Calculated properties

We ran DFT-LDA on the point defect As_Si (site 2 of 5) in CSi5 (P3m1) (1/20 substitution) (remark: doubtful: it includes the strain energy of another functional's geometry) and found that its substitution energy E_sub is 0.09 eV. We ran GGA-PBE on TiSnS4 (P2/m) and found that its DOS within ~0.2 eV of E_F is 0.167 states/eV per atom. We ran GGA-PBE on Bi2O2Te (101) (I4/mmm) (7.6-Å-thick slab) and found that its calculated E_g is 1.02 eV. When the point defect Nb_Sn in SnMoS2Se2 (P3m1) (1/4 substitution) is calculated with PET-OMat-S (machine-learned potential) (remark: doubtful: it includes the strain energy of another functional's geometry), the substitution energy E_sub is -2.51 eV. We ran GGA-PBE on the neutral point defect Al_i in LiAlO2 (P4_12_12) (supercell of 32 atoms) and found that its total spin moment per cell is 1 μ_B and its largest local spin magnetic moment μ_spin is 0.218 μ_B. When a nanosheet of 2H-TaS2 (P6_3/mmc) (3 ML) is calculated with DFT-LDA, the work function φ is 6.20 eV. In the lab, TaS2 (P63/mmc) shows a work function of 5.6 eV. We ran GLLB-SC on a nanosheet of HfPtS2Se2 (Pm) (2 ML) and found that its calculated lowest direct band-gap energy E_dir is 1.040 eV. When a (110) film of MgCd (about 8 Å thick) is calculated with r2SCAN+D3(BJ), the DOS within ~0.2 eV of E_F is 0.343 states/eV per atom. We ran GGA-PBE on the point defect Pb_Ti in a sheet of TiCl3 (doped with 25% lead) and found that its total spin moment per cell is 2 μ_B and its largest local spin magnetic moment μ_spin is 0.685 μ_B. We ran r²SCAN on a neutral Sb vacancy in zinc-blende InSb (F-43m) (32-atom cell) and found that its mean outward relaxation of the nearest neighbours around the defect is -0.350 Å and its maximum atomic displacement in the host lattice is 0.350 Å. When rock-salt ScN (Fm-3m) is calculated with GGA-PBEsol, the bulk modulus is 214 GPa. As measured, it has a bulk modulus of 221 GPa (powder, synchrotron XRD in a diamond anvil cell to 53.9 GPa). We ran GGA-PBEsol on Ge3Sn2SiN8 (Pm) (remark: doubtful) and found that its hole effective mass (harmonic mean over directions) is 4.469 m_e. We ran r2SCAN+rVV10 on the (11-20) surface of wurtzite MgTe (P63mc) (13.7 Å film) and found that its CBM depth below vacuum is 2.94 eV. We ran HSE06@PBE on AlGaO3 (R32) and found that its calculated largest E_g near the Fermi energy is 5.849 eV and its calculated energy gap between occupied and unoccupied states is 5.849 eV. When AlGaO3 (alloy, R-3c) is measured, the band gap is 6.45 eV (film, XPS energy-loss onset). When the point defect N_O (site 1 of 2) in Y4AsO4Cl (P2/m) (doped with 25% nitrogen) is calculated with LAK (remark: doubtful: the moment doesn't fit the electron count, so bands are partly filled on this k-mesh), the total spin moment per cell is 0.667 μ_B and the largest local spin magnetic moment μ_spin is 0.244 μ_B. When the point defect Cl_S (site 2 of 3) in Mg2Zn4S3Te3 (P3m1) (1/9 substitution) is calculated with GGA-PBEsol, the unit-cell edge length a is 4.156 Å, the lattice parameter c is 20.21 Å, the average bond length at the dopant site (4 nearest neighbors) is 2.663 Å and the change in average atomic volume is 1.869 %. We ran MACE-MPA-0 (machine-learned potential) on LaAlFe2O6 (R32) and found that its mean atomic volume is 11.6 Å³/atom. We ran rev-vdW-DF2 on In2AsBi (P4mm) and found that its mean atomic volume is 27.5 Å³/atom. When AgBr (F-43m) is calculated with GFN1-xTB (tight binding), the isotropic shear modulus μ (Hill approximation) is 5.60 GPa, the polycrystalline Young's modulus (Hill) is 16.00 GPa, the elastic stiffness constant C11 is 42.13 GPa, the elastic stiffness constant C12 is 35.28 GPa, the elastic stiffness constant C44 is 7.78 GPa and the Hill-averaged Poisson ratio is 0.429. In the lab, AgBr (Fm-3m) shows a Young's modulus of 24.7 GPa. In the lab, AgBr (NaCl type, Fm-3m) shows a Poisson's ratio of 0.397 (polycrystal, Voigt average from single-crystal elastic constants). In the lab, AgBr (rocksalt, Fm-3m) shows a shear modulus of 9 GPa. When InGaSbAs (11-20) (R3m) (10.8-Å-thick slab) is calculated with vdW-DF2, the VBM depth below vacuum is 4.76 eV. When WMo2S6 (Cm) is calculated with PBE+D3(BJ), the average layer spacing d_avg is 6.002 Å. We ran LDA (VWN) on fcc Rh (311) (11.4-Å-thick slab) and found that its DOS within ~0.2 eV of E_F is 1.550 states/eV per atom. When TiSi (100) (Cmmm) (5.4-Å-thick slab) is calculated with GGA-PBE, the work function φ is 3.88 eV. When NaBiSe2 (R3m) is calculated with HSE06@PBE, the calculated lowest direct band-gap energy E_dir is 2.090 eV. When the (101) surface of rutile (TiO2) (7.5-Å-thick slab) is calculated with HSE, the CBM depth below vacuum is 4.15 eV. In the lab, TiO2 (rutile, P42/mnm) shows an electron affinity of 4 eV (single crystal, derived from Au barrier height, assuming effective mass 9 m0, Au Schottky barrier). When the neutral point defect V_N (next to 3 Si and 1 Zn) in ZnSiN2 (R3m) (-1.2% biaxial strain in the (0001) plane of the ordered structure, 28-atom supercell, referenced to the pure elements) is calculated with r²SCAN (remark: doubtful: it includes the strain energy of another functional's geometry), the energy of formation is 5.44 eV. When Au substituting for Cd in CdCr2S4 (I41/amd) (1 in 4) is calculated with GGA-PBE, the unit-cell edge length a is 7.263 Å, the lattice parameter c is 10.24 Å, the average bond length at the dopant site (4 nearest neighbors) is 2.463 Å and the change in average atomic volume is -1.547 %. We ran rev-vdW-DF2 on Si3CGe2 (100) (I-4m2) (5.4-Å-thick slab) and found that its DOS within ~0.2 eV of E_F is 0.427 states/eV per atom. We ran PBE+D3 on the neutral point defect N_i in GeSi5N8 (R-3m) (supercell of 28 atoms) and found that its total spin moment per cell is 1 μ_B and its largest local spin magnetic moment μ_spin is 0.606 μ_B. When the point defect P_O (next to 2 Al and 2 Lu) in LuAlO3 (R32) (doped with 4.17% phosphorus) is calculated with DFT-LDA, the unit-cell edge length a is 5.185 Å, the lattice parameter c is 14.37 Å, the average bond length at the dopant site (4 nearest neighbors) is 2.355 Å and the change in average atomic volume is 4.936 %. We ran RPBE on the (100) surface of Cu2NI (C2) (9.3 Å film) (remark: doubtful: so small a gap may close between the k-points) and found that its calculated E_g is 0.08 eV. When L10 PdPt (101) (6.7-Å-thick slab) is calculated with r2SCAN+D3(BJ)-ATM, the γ_surf is 1.91 J m-2.